Calculated properties

Within r²SCAN, MgRhPt<sub>2</sub> (Cmmm, #65) is found to have a mean atomic volume of 15 Å³/atom.

AgIn<sub>12</sub>Bi<sub>6</sub> (R-3, #148) was studied in r²SCAN+rVV10, where its mean atomic volume equals 29 Å³/atom.

Within r²SCAN, CoPt<sub>2</sub> (I4/mmm, #139) is found to have a mean atomic volume of 14 Å³/atom.

MnAu6Zn (C2/m) was studied in r²SCAN, where its mean atomic volume equals 17 Å³/atom.

K<sub>3</sub>SmU<sub>2</sub>S<sub>6</sub> (C2/m, #12) was studied in r²SCAN+rVV10, where its mean atomic volume equals 27 Å³/atom.

LaNiIO<sub>6</sub> (P312, #149) was studied in r²SCAN, where its mean atomic volume equals 13 Å³/atom.

Within r²SCAN+rVV10, (C4H4N2)(C4H4O4) (P-1) is found to have a mean atomic volume of 9 Å³/atom. In the lab, it shows a volume of 9.76 Å³/atom (120 K, diffraction).

Rb<sub>2</sub>NdSmS<sub>4</sub> (P2/m, #10) was studied in r²SCAN+rVV10, where its mean atomic volume equals 29 Å³/atom.

Ta<sub>6</sub>V<sub>3</sub>Co<sub>3</sub>C<sub>2</sub> (Imm2, #44) was studied in r²SCAN, where its mean atomic volume equals 14 Å³/atom.

KPbNpCl<sub>6</sub> (P-31c, #163) was studied in r²SCAN+U, where its mean atomic volume equals 34 Å³/atom.

Ta<sub>2</sub>MnRu (P4/mmm, #123) was studied in r²SCAN, where its mean atomic volume equals 15 Å³/atom.

Pt<sub>4</sub>B (I4<sub>1</sub>/amd, #141) was studied in r²SCAN, where its mean atomic volume equals 14 Å³/atom.